Within PET-OMat-S (machine-learned potential), monoclinic Y3ScGeBiSe2 (Pm, no. 6) is found to have a lowest optical phonon at the zone centre (negative if imaginary) of 69.57 cm⁻¹.
Within hybrid DFT (HSE06), AgCo4Ni3 (P3m1) (-1.5% biaxial strain in the (0001) plane) (remark: doubtful: the run may have ended in a false, metastable or unconverged electronic or spin state) is found to have a net magnetic moment of 1.30 μB/atom.
Within rev-vdW-DF2, Sn2PSe2 (R-3m) (+0.8% uniaxial strain along [11-20]) is found to have a density of states within about 0.2 eV of the Fermi level of 0.267 states/eV per atom, an energy relative to the unstrained cell of 0.453 meV/atom and a uniaxial stress, positive in tension of 0.686 GPa.
orthorhombic Ga2STe2 (Imm2, no. 44) was studied in HSEsol, where its calculated smallest direct gap equals 2.298 eV and its hole mass (harmonic mean over directions) equals 0.377 m_e.
LiAgScAlS4 (I-4) was studied in DFT-PBEsol (remark: without LO-TO splitting), where its highest zone-center phonon frequency equals 427 cm-1.
rhombohedral tungstic oxide (R-3c, no. 167) was studied in MS-B86bl (remark: doubtful: it includes the strain energy of another functional's geometry), where its formation energy equals -1.89 eV/atom. In the lab, WO3 (P21/c) shows a formation enthalpy of -842.9 kJ/mol.
Within hybrid DFT (HSE06), Li3TaNb2Co3Al3 (P1) is found to have a calculated band gap of 0.58 eV.
tetragonal Cs2KSnOF5 (I4mm, no. 107) (-0.8% [110] uniaxial strain) was studied in hybrid DFT (HSE06), where its calculated smallest direct gap equals 4.724 eV, its energy relative to the unstrained cell equals 0.297 meV/atom and its uniaxial stress, positive in tension equals -0.466 GPa.
monoclinic KAuPSe3 (C2/m, no. 12) (-1.2% [100] uniaxial strain) was studied in ωB97X, where its calculated smallest direct gap equals 6.570 eV. In the lab, unstrained KAuPSe3 (C2/m) shows a band gap of 1.93 eV (powder, 295 K, diffuse reflectance absorption edge).
Within DFT (r2SCAN), orthorhombic Fe5Ir (Cmmm, no. 65) (P = 2.5 GPa) is found to have a net magnetic moment of 2.42 μB/atom.
Within DFT-PBEsol, monoclinic Mn2PtNi6 (C2/m, no. 12) is found to have a formation energy of -0.08 eV/atom.
triclinic AlPSSe3 (P1, no. 1) was studied in DFT-PBEsol, where its volume equals 24.6 Å³/atom.